Simulation summary

When Al2GaScN4 (Cm) (-2% axial strain in the [001] direction) is calculated with DD-RSH-CAM, the calculated energy band gap is 4.9 eV.
When AlInMgO4 (R3m) is calculated with TASK, the harmonic mean of the directional hole effective masses is 2.653 m_0.
When In7As3Sb4 (R3m) is calculated with LDA (remark: doubtful: it includes the strain energy of another functional's geometry), the ΔEf is -0.1 eV atom⁻¹.
We ran SCAN on SnSe2 (Fd-3m) (remark: doubtful: it includes the strain energy of another functional's geometry) and found that its ΔEf is -0.3 eV atom⁻¹. When SnSe2 (P-3m1) is measured, the formation enthalpy is -124.7 kJ/mol (298 K).
When ZnHg2Cd2S5 (I-4m2) (-1.5% (001) biaxial strain) is calculated with PBEsol, the mean atomic volume is 24 Å³ per atom.
We ran r2SCAN on Ag4Cl3Br (I-42m) (+0.75% uniaxial strain along [001]) and found that its ⟨ε⊥⟩ is -0.384 %.
When PtO2 (P63mc) (+2% biaxial strain in the (0001) plane) is calculated with PET-OMat-S+D3(BJ) (machine-learned potential), the average κL at 300 K is 211.8 W m⁻¹ K⁻¹, the lattice thermal conductivity perpendicular to the c axis at 300 K is 315.9 W m⁻¹ K⁻¹, the c-axis κ_lat at 300 K is 3.606 W m⁻¹ K⁻¹ and the average lattice thermal conductivity of the isotopically pure crystal at 300 K is 225.8 W m⁻¹ K⁻¹.
When Cd3Mg (Pm-3m) is calculated with vdW-DF-cx, the average DOS within approximately ±0.2 eV of the Fermi level is 0.357 states/eV per atom and the avg. Fermi velocity vF is 12.66 10⁵ m/s.
When Sn2PbTe3 (P6322) is calculated with r2SCAN, the density is 6.769 g/cm^3, the average nearest-neighbor distance ⟨dNN⟩ is 3.224 Å, the lattice parameter a is 7.711 Å, the lattice parameter c is 7.884 Å, the Pb–neighbour distance averaged over the 6 closest atoms is 3.254 Å and the Sn–neighbour distance averaged over the 6 closest atoms is 3.232 Å.
When MgSrBa2 (F-43m) is calculated with PBEsol, the modulus of rigidity (Hill average) is 8.23 GPa, the polycrystalline Young's modulus (Hill) is 20.09 GPa, the elastic constant C11 is 16.74 GPa, the elastic constant C12 is 9.66 GPa, the elastic constant C44 is 14.30 GPa and the orientationally averaged unscreened plasma frequency is 2.183 eV.
We ran PBEsol on RhSc4Mg3 (P4/mmm) (remark: doubtful) and found that its magnetic moment is 0.0 μB/atom.
When Pt4VMnTi2 (Cmmm) is calculated with HISS, the magnetic moment is 1.0 μB/atom.
When Ag2Te (P212121) is calculated with PET-OMAD-S (machine-learned potential), the compression modulus is 63 GPa. Experimentally, Ag2Te (monoclinic beta-Ag2Te, P21/c) has a bulk modulus of 66.48 GPa (powder, 300 K, high-pressure XRD).
When AuPdZr4 (P4/mmm) is calculated with r2SCAN, the ΔEf is -0.5 eV atom⁻¹.
We ran EAM (force field) on AgAu5 (Cmmm) (+1% axial strain in the [010] direction) and found that its mean atomic volume is 17 Å³ per atom.
We ran HSE06 on Co2CaSiSb (I4mm) (-1.2% (001) biaxial strain) and found that its average DOS within approximately ±0.2 eV of the Fermi level is 0.234 states/eV per atom, its strain-induced change in total energy is 2.914 meV per atom and its ⟨σ∥⟩ (tension positive) is -2.502 GPa.